Formula & Space group & Case & Method & Remark & Result & experimental value \\
\hline
CsAsSe3 & P21/c & (10-2) surface & r²SCAN & on (10−2), next to Se & activation barrier Ea for dissociative adsorption of H2(g) calculated with the r2SCAN functional 1.112 eV; r2SCAN transition-state energy for H2 dissociation 1.11 eV; dissociative chemisorption energy of H2 with fragments on neighbouring sites at the r²SCAN level 0.34 eV & - \\
HgGeSe(10-1) & P21/m & - & r2SCAN+rVV10 & - & surface energy per unit area 0.38 J m⁻² & - \\
HfAl8C7 & R-3m & - & r²SCAN & - & theoretical band gap 0.11 eV & - \\
SrP3(11-1) & C2/m & - & r²SCAN & - & surface energy per unit area 0.74 J m⁻² & - \\
α-Si3N4 & - & Al_i defect & r²SCAN & - & binding energy (BE) of one additional Al atom -6.09 eV; insertion voltage for a single Al atom -2.03 V; ΔV_rel(Al_i) 7.7 Å3; net spin moment change of the simulation cell after inserting one aluminum atom 1 μB & - \\
Ge2Sb2S5(0001) & P-3m1 & - & r²SCAN & - & ionization energy 6.07 eV & - \\
Mg2CdSe3 & P63mc & - & r2SCAN+rVV10 & - & theoretical band gap 2.16 eV & - \\
BaCaBi3(001) & Pnna & - & r2SCAN+rVV10 & - & surface energy per unit area 0.59 J m⁻² & - \\
MnNb3S6 & P6322 & - & r²SCAN & - & cell volume per atom 18.4 Å³ per atom & - \\
CoGa6Sn2 & P-62m & - & r²SCAN & with most of the surface rearranged & elongation of the equilibrium crystal habit 1; equilibrium morphology flatness 1.06; fractional area of the dominant set of symmetry-equivalent faces on the Wulff polyhedron 38 %; surface energy weighted by Wulff facet area fractions 0.549 J m⁻²; E_form (5 nm NP) 0.123 eV per atom; equilibrium crystal shape (ECS) sphericity Ψ 0.96 & - \\
SrY2O(11-26) & R-3m & - & r²SCAN & - & vacuum work function 2.62 eV & - \\
Hf2Co3Ni4 & C2/m & (130) surface & r²SCAN & - & vacuum work function 4.17 eV & - \\
Sr8PbY3Cu8Nb4O32 & Immm & - & r²SCAN & - & formation energy -2.48 eV per atom & - \\
Y17Bi6AlO36 & P1 & (001) surface & r²SCAN & - & surface energy per unit area 0.89 J m⁻² & - \\
SmScO3(111) & Ibca & - & r²SCAN & - & surface energy per unit area 0.92 J m⁻² & - \\
Sc2Fe3Al & P63/mmc & - & r²SCAN & - & shear modulus of elasticity 67 GPa; modulus of elasticity in tension 166 GPa & - \\
rock-salt PbTe & - & - & r²SCAN & - & high-frequency dielectric constant ε∞ (r2SCAN) 23.46 & electronic permittivity = 32.8 \\
α′-Ga2S3(100) & Cc & - & r²SCAN & may be polar & surface energy per unit area 0.58 J m⁻² & - \\
Sr2Bi2Se5 & P-3m1 & - & vdW-DF-cx & - & magnetic moment per atom 0.00 Bohr magnetons per atom & - \\
SbS2 & C2/m & - & G0W0@r2SCAN (with r2SCAN's spin-orbit coupling added) & - & theoretical minimum direct band gap (G0W0+SOC) 2.11 eV; theoretical G₀W₀+SOC gap difference Eg(direct) − Eg(fundamental) 0.38 eV & - \\
Ta4NiAl(211) & P4/nbm & no spin & r²SCAN & - & vacuum work function 4.34 eV & - \\
Ga2AlN3 & Cmc21 & - & G0W0 with spin-orbit coupling & - & theoretical band gap 4.42 eV & Ga2AlN3 (alloy, P63mc): band gap = 4.09 eV (film, photoluminescence peak) \\
Ca2Rh3Al & R-3m & - & r²SCAN & - & theoretical density 6.49 g/cm³; E_compound − E_competing phases 3 meV/atom; atomization energy per atom 4.66 eV per atom; electronic density of states at the Fermi level N(EF) 0.42 per eV per atom & - \\
L12 Pd3Sn & Pm-3m & - & r²SCAN & - & formation energy -0.50 eV per atom & - \\
ordered TiGe1.5Si0.5 & C2221 & - & PBEsol & - & B0 133 GPa & - \\
CaGeF6 & R-3 & - & HSE06 & - & theoretical minimum direct energy gap 9.03 eV & - \\
Na15Ba12AgAs16 & Cm & - & r2SCAN+rVV10 & - & magnetic moment per atom 0.00 Bohr magnetons per atom & - \\
RbNb3O8 & P21/m & - & r²SCAN & - & formation energy -2.79 eV per atom & - \\
Ba9Ca17MnO27 & P3m1 & - & r2SCAN0 & - & cell volume per atom 15.7 Å³ per atom & - \\
CaGa2S4 & P21/c & - & HSE06 & - & theoretical minimum direct energy gap 3.54 eV; theoretical density 3.18 g/cm³; E_compound − E_competing phases -35 meV/atom & CaGa2S4 (orthorhombic, Fddd): band gap = 4.2 eV \\
Ti4VSi3(321) & I4/mcm & - & r²SCAN & - & vacuum work function 3.98 eV & - \\
Ta & Im-3m & - & a learned potential, on slabs that it relaxed and DFT didn't & - & Wulff-averaged surface energy from slabs optimized by a machine learning interatomic potential without DFT relaxation 2.89 J m⁻²; area fraction of the dominant facet family in the Wulff shape (MLIP-relaxed slabs, no DFT relaxation) 59 %; Wulff shape flatness (MLIP-relaxed slabs, no DFT relaxation) 1; elongation of the equilibrium crystal shape from slabs relaxed with a machine-learned potential rather than DFT 1; Wulff particle sphericity Ψ (surface slabs relaxed by a machine-learning force field, not DFT) 0.96 & - \\